Compound; Symmetry; Case; Theory; Volume [Å³ per atom]; experiment
tetragonal copper gallium oxide (CuGaO2); No. 99; -; rev-vdW-DF2; 12.6; CuGaO2 (R-3m): volume = 11.32 Å³/atom (diffraction)
orthorhombic ordered Zr0.25Ti0.75Si; No. 36; +1.5% biaxial strain in the (100) plane; PET-OMat-S (machine-learned potential); 16.0; -
trigonal Al3NP2; No. 156; -; PBEsol+D3(BJ); 16.7; -
hexagonal ordered Si0.5Ge0.5; No. 187; -; DFT (LDA); 20.6; -
monoclinic TaNbCN; No. 6; -3% uniaxial strain along [100]; DFT-PBEsol; 13.2; -
trigonal yttrium aluminum nitride YAlN2; No. 156; -; MACE-MPA-0 (machine-learned potential); 11.6; -
La2Au4CdGe; R-3m; -; DFT-PBEsol; 22.1; -
orthorhombic scandium lead sulfide Sc2PbS4; No. 62; +1% uniaxial strain along [001]; MACE-MPA-0 (machine-learned potential); 22.0; unstrained Sc2PbS4 (Pnma): volume = 21.40 Å³/atom (diffraction)
cubic magnesium hafnium zirconium oxide Mg2HfZrO6; No. 225; -; MACE-MPA-0 (machine-learned potential); 13.7; -
trigonal ordered InP0.5As0.5; No. 156; -; GFN1-xTB (tight binding); 27.2; -
SrGeTeO6; P312; -; DFT-PBE; 14.0; volume = 13.34 Å³/atom (diffraction)
NbWSSe3; P3m1; -2% biaxial strain in the (0001) plane; GFN1-xTB (tight binding); 17.3; -
rutile germanium dioxide; -; -; DFT (LDA); 9.4; volume = 9.26 Å³/atom (diffraction)
ScCu2InO4; P2/m; -; SevenNet-0 (machine-learned potential); 13.7; -
TaNbW2O8; Pm; +2% uniaxial strain along [001]; DFT-r2SCAN; 11.4; -
trigonal Ti-V-Cu compound Ti2VCu3; No. 156; at 6 GPa; AM05; 12.7; -
tetragonal nickel thallium aluminum nitride Ni6TlAlN2; No. 123; +1.5% biaxial strain in the (001) plane; DFT-PBEsol; 11.0; -
hexagonal NbSiC2; No. 186; -; DFT-PBE; 12.4; -
rhombohedral ordered Sn0.25Ge0.75; No. 160; +1% uniaxial strain along [0001]; PET-MAD-S 1.6 (machine-learned potential); 26.3; -
ZrTi7N8; C2/m; -0.5% biaxial strain in the (001) plane; DFT-PBEsol; 9.6; -
Pt2CdZn; P4/mmm; -; PET-OMAD-S (machine-learned potential); 15.3; volume = 15.22 Å³/atom (diffraction)
cubic ordered LuSb0.75P0.25; No. 221; -; revTPSS; 25.8; -
tetragonal Mn6PbGeC2; No. 123; -; DFT-PBE; 11.7; -
Nb3VSe6; P6322; +0.75% uniaxial strain along [1-100]; PET-OMat-S (machine-learned potential); 20.5; -